{"compound": "Bi₂Sr₂O₅", "space_group": "#62", "method": "DFT-PBEsol", "volume [Å³ per atom]": 19}
{"compound": "cryolite-type YK₃F₆", "space_group": "#14", "method": "r²SCAN+D3", "volume [Å³ per atom]": 18}
{"compound": "AlB2-type CrB₂", "method": "DFT-PBEsol", "volume [Å³ per atom]": 7, "observed": "volume = 7.82 Å³/atom (diffraction)"}
{"compound": "BaV2O6·H2O", "space_group": "P212121", "method": "rev-vdW-DF2", "volume [Å³ per atom]": 14}
{"compound": "zabuyelite (Li₂CO₃)", "method": "DFT-r2SCAN", "volume [Å³ per atom]": 10, "observed": "volume = 9.74 Å³/atom (diffraction)"}
{"compound": "zincblende GaN", "space_group": "#216", "method": "optB88-vdW", "volume [Å³ per atom]": 12, "observed": "GaN (P63mc): volume = 11.52 Å³/atom (diffraction)"}
{"compound": "Zn2PN3", "space_group": "Cmc21", "method": "BEEF-vdW", "volume [Å³ per atom]": 11}
{"compound": "CuBaTeF", "space_group": "#129", "method": "DFT-PBE", "volume [Å³ per atom]": 23}
{"compound": "Sn₂Rh", "space_group": "#140", "method": "HSEsol", "volume [Å³ per atom]": 19, "observed": "volume = 19.37 Å³/atom (diffraction)"}
{"compound": "xenotime-type ScPO₄", "method": "HSEsol", "volume [Å³ per atom]": 10, "observed": "volume = 10.43 Å³/atom (diffraction)"}
{"compound": "Tl₂Te₃", "space_group": "#9", "method": "DFT-HSE06", "volume [Å³ per atom]": 37, "observed": "volume = 32.91 Å³/atom (diffraction)"}
{"compound": "NaBrO₃", "space_group": "#198", "method": "DFT-PBE", "volume [Å³ per atom]": 16, "observed": "volume = 15.09 Å³/atom (diffraction)"}
{"compound": "chalcopyrite ZnGeP2", "space_group": "I-42d", "method": "vdW-DF-cx", "volume [Å³ per atom]": 20, "observed": "volume = 20.05 Å³/atom (diffraction)"}
{"compound": "C14 Fe₂Sc", "method": "rev-vdW-DF2", "volume [Å³ per atom]": 14, "observed": "Fe2Sc (Fd-3m): volume = 14.53 Å³/atom (diffraction)"}
{"compound": "CsCl-type CdTm", "method": "revTPSS", "volume [Å³ per atom]": 24, "observed": "volume = 24.21 Å³/atom (diffraction)"}
{"compound": "alpha-MoMnO₄", "space_group": "#12", "method": "MS2", "volume [Å³ per atom]": 14, "observed": "volume = 14.23 Å³/atom (diffraction)"}
{"compound": "alpha-BeSO₄", "method": "BEEF-vdW", "volume [Å³ per atom]": 12, "observed": "volume = 11.59 Å³/atom (diffraction)"}
{"compound": "Ga₃Sc₅", "space_group": "#193", "method": "HSE06+D3", "volume [Å³ per atom]": 20}
{"compound": "Cd₂SrSb₂", "space_group": "#164", "method": "optB86b-vdW", "volume [Å³ per atom]": 30, "observed": "volume = 30.04 Å³/atom (diffraction)"}
{"compound": "TiN", "method": "MACE-MPA-0 (a learned potential that was trained on PBE), at its own relaxed structure and not DFT's", "volume [Å³ per atom]": 10, "observed": "volume = 9.51 Å³/atom (diffraction)"}
{"compound": "tetragonal WSi2", "space_group": "I4/mmm", "method": "rev-vdW-DF2", "volume [Å³ per atom]": 14, "observed": "volume = 13.48 Å³/atom (diffraction)"}
{"compound": "titanite-type CaSi₂O₅", "method": "r²SCAN+D3", "volume [Å³ per atom]": 10, "observed": "volume = 10.00 Å³/atom (diffraction)"}
{"compound": "B2 ScCu", "space_group": "Pm-3m", "method": "vdW-DF2", "volume [Å³ per atom]": 18, "observed": "volume = 17.26 Å³/atom (diffraction)"}
{"compound": "CsCl-type AgLa", "space_group": "#221", "method": "LAK", "volume [Å³ per atom]": 30, "observed": "volume = 26.58 Å³/atom (diffraction)"}
{"compound": "BaMn2Sb2", "space_group": "I4/mmm", "method": "MS2", "volume [Å³ per atom]": 27}
{"compound": "LiZnN", "space_group": "F-43m", "method": "r²SCAN0", "volume [Å³ per atom]": 9, "observed": "volume = 9.67 Å³/atom (diffraction)"}
{"compound": "CsCl-type AlIr", "method": "DFT-PBEsol", "volume [Å³ per atom]": 13}
{"compound": "hexagonal perovskite Ta₄Ba₅O₁₅", "method": "vdW-DF3-opt2", "volume [Å³ per atom]": 14, "observed": "volume = 14.29 Å³/atom (298 K, diffraction)"}
{"compound": "hausmannite (Mn₃O₄)", "method": "PBE+U", "volume [Å³ per atom]": 12, "observed": "volume = 11.22 Å³/atom (diffraction)"}
{"compound": "orthorhombic PbCsBr₃", "method": "HSE06+D3", "volume [Å³ per atom]": 39, "observed": "volume = 39.83 Å³/atom (diffraction)"}
{"compound": "monoclinic CsH₂PO₄", "space_group": "#11", "method": "BLYP", "volume [Å³ per atom]": 16, "observed": "volume = 14.67 Å³/atom (diffraction)"}
{"compound": "vacancy-ordered double perovskite Cs₂TeBr₆", "space_group": "#225", "method": "revPBE", "volume [Å³ per atom]": 47, "observed": "volume = 35.85 Å³/atom (diffraction)"}